Computed values

Formula	Space group	Case	Functional	Result	measured
SrNbO2N	#46	-	DFT (r2SCAN)	theoretical band gap 1.9 eV	SrNbO2N (alloy, I4/mcm): band gap = 1.9 eV (optical absorption edge)
KLi2LaF6	#123	-	DFT (r2SCAN)	net moment 0.0 μB per atom	-
Cs2KTlF6	#225	-	DFT (r2SCAN)	volume 21 Å³ per atom	-
K2Li3InSe4	Pmc21	temperature: 300	Boltzmann equation in PET-MAD, on a structure that the potential relaxed and DFT didn't	mean lattice thermal conductivity at 300 K by the Boltzmann equation in a learned potential 0.92 W/(m K); lattice thermal conductivity in its best direction at 300 K by the Boltzmann equation in a learned potential 1.14 W/(m K); lattice thermal conductivity in its worst direction at 300 K by the Boltzmann equation in a learned potential 0.65 W/(m K); ratio of the best direction's lattice thermal conductivity to the worst's at 300 K by the Boltzmann equation in a learned potential 1.76; mean lattice thermal conductivity with one isotope of each element at 300 K by the Boltzmann equation in a learned potential 0.92 W/(m K); mean width of the phonons, as a share of their frequency, at 300 K by the Boltzmann equation in a learned potential 3.0 %	-
RbAgHgS2	Cmme	-	r2SCAN+rVV10	density 5.79 g/cm³; energy above competing phases 47 meV/atom; cohesive energy 2.76 eV/atom	-
hexagonal YGaO3	#185	-	r2SCAN, averaged at 300 K	mean hole mass 3.84 mₑ	-
KHg2-type SrAl2	-	-	linear response in PBEsol	electron-phonon coupling λ 0.18	-
SrAlSiH	#164	-	DFT (r2SCAN)	electronic permittivity by r2SCAN 12.83	-
Ti2NbC3	#194	-	DFT (r2SCAN)	density 5.92 g/cm³; energy above competing phases 52 meV/atom; cohesive energy 7.29 eV/atom; states at Fermi level 0.39 per eV per atom	-
InAs	-	-	hybrid DFT (HSE06)	theoretical least direct gap 0.43 eV	band gap = 0.35 eV (298 K)
CaZnBeN2	#156	-	DD-RSH-CAM with spin-orbit coupling	theoretical excess of the least direct gap over the band gap by DD-RSH-CAM 0.00 eV	-
Ba2SnTeO6	#225	-	r2SCAN+rVV10	density-of-states mass of the electrons 0.68 mₑ; electron mass in the lightest direction 0.27 mₑ; electron mass in the heaviest direction 0.27 mₑ; electrons' distance to the next band at their edge 3.27 eV; density-of-states mass of the holes 5.07 mₑ; hole mass in the lightest direction 0.65 mₑ	-
NaRh2P2	#139	-	r2SCAN, from the optical spectrum	plasma energy of the free electrons 3.78 eV	-
RbZrS2	#194	-	DFT (r2SCAN)	energy of formation -1.7 eV per atom	-
CsHg2I5	#140	-	r2SCAN+rVV10	density-of-states mass of the electrons 0.43 mₑ; electron mass in the lightest direction 0.19 mₑ; electron mass in the heaviest direction 0.70 mₑ; electrons' distance to the next band at their edge 0.92 eV; density-of-states mass of the holes 5.48 mₑ; hole mass in the lightest direction 1.66 mₑ	-
Cs2Pt	#164	-	a calculation of effective masses (r2SCAN on HSE06+D3's structure, without spin-orbit coupling)	hole mass in the lightest direction 0.99 mₑ; hole mass in the heaviest direction 8.50 mₑ; holes' distance to the next band at their edge 0.20 eV; electrons' least distance to the next band, among the states near their edge 1.08 eV; holes' least distance to the next band, among the states near their edge 0.09 eV; mean mass of the heavier carrier in r2SCAN 2.41 mₑ	-
SnIr2Se2S	#6	element: Sn	a learned potential, harmonic, on a structure that the potential relaxed and DFT didn't	lowest optical phonon at Γ (negative if imaginary) by a learned potential 97 cm⁻¹; highest phonon at Γ without the LO shift by a learned potential 351 cm⁻¹; lowest phonon among the waves that double the cell (negative if imaginary) by a learned potential 59 cm⁻¹; top of the phonon spectrum by a learned potential 351 cm⁻¹; mean phonon frequency by a learned potential 196 cm⁻¹; ratio of the lowest phonon gap's upper edge to its lower (1 if there is no gap) by a learned potential 1.03	-
CsVO2(SeO3)	#4	-	DFT (r2SCAN)	static permittivity 8	-
BiXeI3	#160	-	r2SCAN+rVV10	energy of formation -0.3 eV per atom	-
CuZn2AlS4	#121	-	DFT (r2SCAN)	theoretical band gap 2.2 eV	-
HgICl	#59	-	r2SCAN+D4	density-of-states mass of the electrons 0.25 mₑ; electrons' least distance to the next band, among the states near their edge 1.21 eV; electron mass in the lightest direction 0.18 mₑ; electron mass in the heaviest direction 0.32 mₑ; electrons' distance to the next band at their edge 1.37 eV; density-of-states mass of the holes 2.36 mₑ	-
ZnAlSbSe	#31	-	a calculation of effective masses (r2SCAN on HSE06's structure, without spin-orbit coupling)	mean hole mass 0.33 mₑ; density-of-states mass of the electrons 0.13 mₑ; electron mass in the lightest direction 0.13 mₑ; electron mass in the heaviest direction 0.14 mₑ; electrons' distance to the next band at their edge 0.57 eV; density-of-states mass of the holes 0.85 mₑ	-
TiNbSe4	#10	-	DFT (r2SCAN)	density 5.47 g/cm³; energy above competing phases 29 meV/atom; cohesive energy 4.66 eV/atom; states at Fermi level 0.42 per eV per atom	-
CsRbLi2Cl4	P4mm	-	r2SCAN+rVV10	volume 27 Å³ per atom	-
MgZnGe	#129	-	r2SCAN+rVV10	volume 18 Å³ per atom	-
Sm3TaO7	#40	-	DFT-PBEsol	largest longitudinal piezoelectric stress coefficient 4.13 C/m²; largest longitudinal piezoelectric strain coefficient 39.0 pC/N; largest longitudinal piezoelectric voltage coefficient 84.5 mV m/N; largest piezoelectric shear coefficient 36.6 pC/N; hydrostatic piezoelectric coefficient 26.3 pC/N; largest coupling of a longitudinal thickness vibration 28.9 %	-
Ca2Te3O8	#15	-	hybrid DFT (HSE06)	static permittivity 11	-
Ba2LaNbO6	#12	-	DFT (r2SCAN)	energy of formation -3.3 eV per atom	-
LiN	#166	-	DFT (r2SCAN)	energy of formation -0.3 eV per atom	-
half-Heusler ZrPdBi	-	-	DFT-PBEsol	net moment 0.0 μB per atom	-
CaIrSn2	#63	-	DFT (r2SCAN)	density 8.77 g/cm³; energy above competing phases -47 meV/atom; cohesive energy 4.56 eV/atom; states at Fermi level 0.34 per eV per atom	-
La2CBr2	#164	-	r2SCAN+rVV10	energy of formation -1.4 eV per atom	-